| compound | space group | case | measured | theory | calculated largest eigenvalue gap in the neighborhood of the Fermi level [eV] | calculated highest occupied to lowest unoccupied eigenvalue gap [eV] |
|---|---|---|---|---|---|---|
| wurtzite LiI | - | substitutional chlorine on the iodine site, 1 in every 18 substituted | LiI (P63mc): optical gap = 6.12 eV (film, exciton spectrum) | revPBE+D3(BJ) | 4.509 | 4.509 |
| Li2TaNbO6 | R3 | - | - | HSEsol | 4.952 | 4.952 |
| Zn5C2Te | No. 157 | (0001) biaxial strain ε∥ = -2%, ordered-cell indexing | - | HSE06 hybrid DFT | 0.682 | 0.682 |
| NaYS2 | R-3m | - | NaYS2 (R-3m): band gap = 4.01 eV (doped, band edge in photoluminescence excitation) | HSE06@PBE | 3.392 | 3.392 |